Computed values

As1 Br2 Pb4 Sb1 (P2/m) by r²SCAN -> a-axis length 7.754 Å, b-axis lattice constant 4.482 Å, unit-cell parameter c 7.923 Å
Al4 Fe3 Zn1 (P4/mmm) by r²SCAN (remark: doubtful) -> a-axis length 4.042 Å, unit-cell parameter c 6.273 Å
Mg3Zn4S2Se5 (R3m) by r²SCAN -> a-axis length 4.026 Å, unit-cell parameter c 69.44 Å
L21 ZrNi₂In by r²SCAN -> a-axis length 6.271 Å; vs measured: a = 6.288 Å
Lu4PtCd (F-43m) by r²SCAN -> a-axis length 13.34 Å; vs measured: a = 13.34 Å (Guinier powder X-ray diffraction)
Ca1 Mg8 (I4/mmm) by r²SCAN -> a-axis length 9.695 Å, unit-cell parameter c 4.677 Å
MgSc4Ag5 (P4/mmm), Zr substituting for Sc (site 2 of 2), 1 in 16 by r²SCAN -> a-axis length 3.394 Å, unit-cell parameter c 17.05 Å, mean dopant-site bond length (CN = 8) 2.945 Å, atomic volume change ΔΩ/Ω_0 0.178 %
cupric oxide (P4₂/mmc), Ge at the O position (Ge_O), dopant: Ge, 5% by r²SCAN -> a-axis length 2.936 Å, unit-cell parameter c 5.136 Å, mean dopant-site bond length (CN = 4) 2.273 Å, atomic volume change ΔΩ/Ω_0 3.093 %
Ge1 La1 Rh1, (112̄0) thin film, ca. 8 Å thick, in the ordered crystal's own setting by GGA-PBEsol -> a-axis length 7.358 Å, b-axis lattice constant 8.296 Å, mean nearest-neighbour (NN) spacing 2.591 Å, geometric thickness (center to center of the outermost atoms) 6.860 Å
zinc-blende mercury selenide, Ni at the Hg position (Ni_Hg), 1 of 16 replaced by r²SCAN -> a-axis length 6.132 Å, mean dopant-site bond length (CN = 4) 2.370 Å, atomic volume change ΔΩ/Ω_0 -2.471 %
In4GaAlSb6 (Pmm2), P substituting for Sb (site 1 of 6), 1 in 12 by r²SCAN -> a-axis length 5.800 Å, b-axis lattice constant 5.277 Å, unit-cell parameter c 10.15 Å, mean dopant-site bond length (CN = 8) 3.073 Å, atomic volume change ΔΩ/Ω_0 -1.163 %
Ru1 Sn2 (I4/mcm) by r²SCAN -> a-axis length 6.378 Å, unit-cell parameter c 5.776 Å; vs measured: a = 6.389, c = 5.693 Å (diffraction)
1T-titanium ditelluride, Ge at the Ti position (Ge_Ti), dopant: Ge, 5.56% by r2SCAN+rVV10 -> a-axis length 3.810 Å, unit-cell parameter c 6.555 Å, mean dopant-site bond length (CN = 6) 2.829 Å, atomic volume change ΔΩ/Ω_0 0.779 %
Li1 Rb1 Se2 Zn1 (I4̄m2), As at the Se position (As_Se), 1 of 18 replaced by HSE -> a-axis length 4.163 Å, unit-cell parameter c 14.34 Å, mean dopant-site bond length (CN = 4) 2.601 Å, atomic volume change ΔΩ/Ω_0 0.340 %
Cr1 Ru2 (C2/m) by r²SCAN -> a-axis length 9.597 Å, b-axis lattice constant 2.668 Å, unit-cell parameter c 6.245 Å, D_calc 10.91 g/cm3, mean nearest-neighbour (NN) spacing 2.554 Å, β (conventional cell) 104.6 deg
HfZrSe2Te2 (P3m1), In substituting for Zr (site 1 of 2), 1 in 6 by r2SCAN+D3(BJ) -> a-axis length 3.871 Å, unit-cell parameter c 26.14 Å, mean dopant-site bond length (CN = 6) 2.876 Å, atomic volume change ΔΩ/Ω_0 0.649 %
MnCo2Al (Fm-3m), Ga substituting for Mn, 1 in 8 by r²SCAN -> a-axis length 5.682 Å, mean dopant-site bond length (CN = 8) 2.442 Å, atomic volume change ΔΩ/Ω_0 1.101 %
O6 Ti3 V1 (Pm), Hf at the Ti position (Hf_Ti) (site 2 of 3), 1 of 9 replaced by GGA-PBEsol -> a-axis length 4.998 Å, b-axis lattice constant 2.955 Å, unit-cell parameter c 7.381 Å, mean dopant-site bond length (CN = 6) 2.103 Å, atomic volume change ΔΩ/Ω_0 2.731 %
Rb2Cd5As4 (Cmcm) by r²SCAN -> a-axis length 12.50 Å, b-axis lattice constant 7.641 Å, unit-cell parameter c 12.57 Å; vs measured: a = 12.432, b = 7.587, c = 12.507 Å (200 K, diffraction, on the paper's own axes)
Co4 In1 O8 (F4̄3m), Ni at the Co position (Ni_Co), 1 of 8 replaced by r²SCAN -> a-axis length 8.150 Å, mean dopant-site bond length (CN = 6) 1.895 Å, atomic volume change ΔΩ/Ω_0 0.078 %
Ni2 Si1 Zr1 (P6₃/mmc) by r²SCAN -> a-axis length 3.949 Å, unit-cell parameter c 8.129 Å, D_calc 7.161 g/cm3, mean nearest-neighbour (NN) spacing 2.445 Å, shortest nearest-neighbor distance 2.371 Å
ordered ZnSe₀.₅Te₀.₅ (Pmm2), As at the Te position (As_Te) (site 2 of 2), dopant: As, 8.33% by r²SCAN -> a-axis length 4.129 Å, b-axis lattice constant 12.50 Å, unit-cell parameter c 5.868 Å, mean dopant-site bond length (CN = 4) 2.398 Å, atomic volume change ΔΩ/Ω_0 -1.214 %
epsilon-diiron nitride by r²SCAN -> a-axis length 4.951 Å, unit-cell parameter c 4.432 Å; vs measured: a = 4.787, c = 4.42 Å (diffraction)
Sc5Al3N8 (P4mm) by r²SCAN -> a-axis length 4.392 Å, unit-cell parameter c 8.592 Å
In2 Nb1 Se6 Ta2 (C2), Pb at the Ta position (Pb_Ta), 1 of 6 replaced by r²SCAN -> a-axis length 10.71 Å, b-axis lattice constant 6.180 Å, mean dopant-site bond length (CN = 6) 2.876 Å
Li3NbO4 (I-43m), Sn substituting for Nb, 1 in 4 by r²SCAN -> a-axis length 8.420 Å, mean dopant-site bond length (CN = 3) 2.018 Å, atomic volume change ΔΩ/Ω_0 1.229 %
S6 Sn1 Ti1 Zr1 (R3) by rVV10 -> a-axis length 6.311 Å, unit-cell parameter c 17.48 Å, D_calc 3.718 g/cm3, mean nearest-neighbour (NN) spacing 2.494 Å, mean interlayer distance 5.827 Å
Zr3Ti3Sn2Si (P-62m), Sb substituting for Sn, 16.7% Sb by r²SCAN -> a-axis length 7.266 Å, unit-cell parameter c 3.894 Å, mean dopant-site bond length (CN = 9) 2.941 Å, atomic volume change ΔΩ/Ω_0 -0.187 %
Ge2 Pd1 Pt5 Si1 (Amm2) by r²SCAN -> a-axis length 3.614 Å, b-axis lattice constant 11.43 Å, unit-cell parameter c 6.558 Å, D_calc 15.39 g/cm3, mean nearest-neighbour (NN) spacing 2.486 Å, shortest nearest-neighbor distance 2.453 Å
Be3 S2 Se2 Zn1 (Cmm2), Br at the S position (Br_S), 1 of 8 replaced by r²SCAN -> a-axis length 7.358 Å, b-axis lattice constant 7.349 Å, unit-cell parameter c 5.135 Å, atomic volume change ΔΩ/Ω_0 1.728 %
Co1 Mo1 Ru10 (R3̄), Pd at the Co position (Pd_Co), 1 of 4 replaced by r²SCAN -> a-axis length 4.661 Å, unit-cell parameter c 25.91 Å, mean dopant-site bond length (CN = 12) 2.718 Å, atomic volume change ΔΩ/Ω_0 0.662 %
S2 Se2 Ta1 W1 (P3m1) by r2SCAN+D3(BJ) -> a-axis length 3.312 Å, unit-cell parameter c 12.65 Å